Computed values

When Be2Ir4GaAl (space group #166) (biaxially strained by +1.6% in the (0001) plane) is calculated with LDA, the density of states within about 0.2 eV of the Fermi level is 0.281 states/eV per atom. We ran r2SCAN on TaMnMoP3 (space group #146) and found that its net magnetic moment is 0.46 μB/atom. In experiments on Ti2Ga (P63/mmc), the volume is 16.15 Å³/atom (diffraction). When Ti2Ga (space group P63/mmc) is calculated with r2SCAN, the volume is 16.0 Å³/atom. We ran PBE on Ca2Zn3O5 (space group #71) (external pressure of 4 GPa) and found that its volume is 11.9 Å³/atom. When Ti2Ag (space group #139) (external pressure of 4.5 GPa) is calculated with PBE+D2, the density of states within about 0.2 eV of the Fermi level is 0.726 states/eV per atom and the mean Fermi velocity is 3.297 10⁵ m/s. We ran MACE-MPA-0 (machine-learned potential) on rock-salt ScSe (space group Fm-3m) (+2.4% uniaxial strain along [111], other dimensions held) and found that its energy relative to the unstrained cell is 3.428 meV/atom and its uniaxial stress, positive in tension is 2.195 GPa. When PtCo7Ge7Si (space group #8) is calculated with PBEsol, the density is 9.158 g/cm³, the mean distance to the nearest neighbour is 2.316 Å, the lattice constant a is 12.06 Å, the lattice constant b is 6.444 Å, the lattice constant c is 5.337 Å and the β of the conventional cell is 90.41 °. We ran r2SCAN+rVV10 on zirconium(IV) nitride (space group #220) and found that its volume is 15.8 Å³/atom.